{"compound": "BaSrMgMoO6", "space_group": "F-43m, No. 216", "method": "DFT (r2SCAN)", "static dielectric constant": 27.8}
{"compound": "Rb2PI5", "space_group": "I4mm, No. 107", "method": "BLYP+D3(BJ)", "remark": "without LO-TO splitting", "highest zone-center phonon [cm-1]": 310}
{"compound": "KNa2P", "space_group": "Fm-3m, No. 225", "method": "PET-OMat-S+D3(BJ) (machine-learned potential)", "longitudinal speed of sound in a polycrystal [km/s]": 4.795, "transverse speed of sound in a polycrystal [km/s]": 2.854, "elastic Debye temperature [K]": 335.0}
{"compound": "Na2AcYSe4", "space_group": "P2/m, No. 10", "method": "optB86b-vdW", "remark": "doubtful", "electron effective mass [m_e]": 0.52}
{"compound": "VFe4AlSi2", "space_group": "R-3m, No. 166", "method": "SevenNet-l3i5 (machine-learned potential)", "lowest optical phonon at the zone centre (negative if imaginary) [cm⁻¹]": 141.1}
{"compound": "Sc4Ag4AlGa3", "space_group": "Imm2, No. 44", "method": "r2SCAN+rVV10", "density of states within about 0.4 eV of the Fermi level [states/eV per atom]": 0.603}
{"compound": "Nb6W", "space_group": "C2/m, No. 12", "method": "N12", "volume [Å³/atom]": 17.4}
{"compound": "FrLiCuPo2", "space_group": "I-4m2, No. 119", "method": "DFT (r2SCAN)", "density of states within about 0.2 eV of the Fermi level [states/eV per atom]": 0.500}
{"compound": "B27 titanium monosilicide", "system": "+3.38% shear strain between [100] and [010]", "method": "hybrid DFT (HSE06)", "remark": "without LO-TO splitting", "highest zone-center phonon [cm-1]": 478}
{"compound": "Sc2RuMg2", "space_group": "I4/mmm", "method": "PET-OMat-S (machine-learned potential)", "shear modulus (Hill average) [GPa]": 34.41, "Young's modulus (Hill average) [GPa]": 86.26, "elastic constant C11 [GPa]": 145.0, "elastic constant C12 [GPa]": 22.81, "elastic constant C13 [GPa]": 43.06, "elastic constant C33 [GPa]": 57.57}
{"compound": "Sn2S2SeTe", "space_group": "P3m1", "method": "hybrid DFT (HSE06)", "density of states within about 0.2 eV of the Fermi level [states/eV per atom]": 0.140}
{"compound": "Zr4CuGa", "space_group": "I422, No. 97", "method": "HISS", "density of states within about 0.4 eV of the Fermi level [states/eV per atom]": 0.615}
{"compound": "strontium scandate", "space_group": "Cmcm, No. 63", "method": "hybrid DFT (HSE06)", "calculated band gap [eV]": 4.47}
{"compound": "AgAlSe2", "space_group": "R-3m", "method": "PET-OMat-S+D3(BJ) (machine-learned potential)", "formation energy [eV/atom]": -0.50}
{"compound": "ScPd2Cu", "space_group": "I4/mmm", "method": "r2SCAN+SOC", "volume [Å³/atom]": 15.2}
{"compound": "WNbZrSnS8", "space_group": "P-1, No. 2", "method": "SevenNet-l3i5 (machine-learned potential)", "volume [Å³/atom]": 22.3}
{"compound": "TaPtCu", "space_group": "P-6m2, No. 187", "method": "DFT (r2SCAN)", "density [g/cm³]": 16.47, "mean distance to the nearest neighbour [Å]": 2.576, "lattice constant a [Å]": 4.338, "lattice constant c [Å]": 2.720, "mean distance from the Pt site to its 11 nearest neighbours [Å]": 2.732}
{"compound": "CoPdZn2N", "space_group": "P4/mmm", "method": "r2SCAN+SOC", "density of states within about 0.2 eV of the Fermi level [states/eV per atom]": 0.509}
{"compound": "alpha-Al4SiC4", "system": "-0.75% biaxial strain in the (0001) plane", "method": "DFT (r2SCAN)", "remark": "without LO-TO splitting", "highest zone-center phonon [cm-1]": 912}
{"compound": "dimolybdenum boride", "space_group": "P-31m, No. 162", "method": "DFT-PBEsol", "elastic constant C33 [GPa]": 428.2, "elastic constant C44 [GPa]": 162.6, "highest zone-centre vibration of the computed cell [cm⁻¹]": 715.7, "Poisson's ratio (Hill average)": 0.284, "longitudinal speed of sound in a polycrystal [km/s]": 7.195, "transverse speed of sound in a polycrystal [km/s]": 3.948}
{"compound": "BiHBr2", "space_group": "P63/mmc", "method": "r2SCAN+D3(BJ)", "volume [Å³/atom]": 23.7}
{"compound": "Ge2Bi2STe4", "space_group": "R3m, No. 160", "method": "rVV10", "lowest optical phonon at the zone centre (negative if imaginary) [cm⁻¹]": 21.74}
{"compound": "mercuric sulfate", "space_group": "Pmn2_1, No. 31", "method": "optB86b-vdW", "calculated band gap [eV]": 1.53, "expt.": "band gap 4.13 eV (298 K, UV-Vis-NIR transmittance)"}
{"compound": "SrPbBr4", "space_group": "P4/mmm, No. 123", "method": "r2SCAN+rVV10", "electron effective mass [m_e]": 0.37}